DFT results

According to DFT-r2SCAN, CrMnIrSi in F-43m, #216 has a volume of 13 Å³ per atom. According to DFT-r2SCAN, Hf3Au4Sn4 in I-42m, #121 has a volume of 24 Å³ per atom. According to DFT-r2SCAN, YZr2Ga9 in P4/mmm, #123 has a volume of 18 Å³ per atom. According to r²SCAN+rVV10, Na2MnNpTe4 in P2/m, #10 has a volume of 30 Å³ per atom. According to r²SCAN+rVV10, tin tetrahydride in C2/c, #15 has a volume of 15 Å³ per atom. At the DFT-r2SCAN level, RbBiIF3 in C2/m, #12 shows a volume of 24 Å³ per atom. According to DFT-r2SCAN, YCuAgAl in F-43m, #216 has a volume of 18 Å³ per atom. According to r²SCAN+rVV10, K3Ba2NpS6 in C2/m has a volume of 30 Å³ per atom. At the DFT-r2SCAN level, BaPtGaAl2 in I4mm, #107 shows a volume of 22 Å³ per atom. At the r²SCAN+rVV10 level, AgTeSe2 in P4/mmm, #123 shows a volume of 23 Å³ per atom. At the DFT-r2SCAN level, Ta7Nb2Rh2 in P-1 shows a volume of 17 Å³ per atom. According to r²SCAN+rVV10, Rb2NaNpCl6 in P21/c has a volume of 30 Å³ per atom. According to DFT-r2SCAN, Na2MnSe3 in C2/m, #12 has a volume of 22 Å³ per atom. At the DFT-r2SCAN level, La3Pd2Al4 in C2/m, #12 shows a volume of 23 Å³ per atom. At the r²SCAN+rVV10 level, C20H25NO4 in P1 shows a volume of 9 Å³ per atom. At the DFT-r2SCAN level, RbLu(SeO4)2 in P-3 shows a volume of 17 Å³ per atom. At the DFT-r2SCAN level, TlBa2LaO5 in Cmc21, #36 shows a volume of 18 Å³ per atom. According to r²SCAN+U, BaMo(AsO4)2 in P-3, #147 has a volume of 15 Å³ per atom. At the r²SCAN+rVV10 level, NdI2Br in C2/m, #12 shows a volume of 44 Å³ per atom. At the DFT-r2SCAN level, LaHfPt2Al in I-4m2 shows a volume of 21 Å³ per atom. At the DFT-r2SCAN level, Cu2GaAlS4 in I-4, #82 shows a volume of 18 Å³ per atom. At the DFT-r2SCAN level, Mg3Cu2Zn7 in R-3m, #166 shows a volume of 15 Å³ per atom. According to DFT-r2SCAN, Gd5Pd2O12 in C2/m, #12 has a volume of 14 Å³ per atom. At the r²SCAN+rVV10 level, SnSbSe4 in C2/m, #12 shows a volume of 26 Å³ per atom. According to r²SCAN+rVV10, C14H14N4O7 in P21, #4 has a volume of 9 Å³ per atom. At the r²SCAN+rVV10 level, BaAgP in Cmcm, #63 shows a volume of 27 Å³ per atom. When BaAgP (P63/mmc) is measured, the volume is 25.76 Å³/atom (diffraction). According to DFT-r2SCAN, Mg5Au2Sn2 in Cmce has a volume of 22 Å³ per atom. According to DFT-r2SCAN, K2SiTe3O12 in R-3m, #166 has a volume of 13 Å³ per atom. At the DFT-r2SCAN level, RhGeO4 in Cmmm, #65 shows a volume of 10 Å³ per atom. According to DFT-r2SCAN, V6Sn2C in P-62m, #189 has a volume of 14 Å³ per atom. At the DFT-r2SCAN level, LaCuGeF in P4/nmm, #129 shows a volume of 18 Å³ per atom. At the DFT-r2SCAN level, La2RuRhB2N2 in P-4m2 shows a volume of 14 Å³ per atom.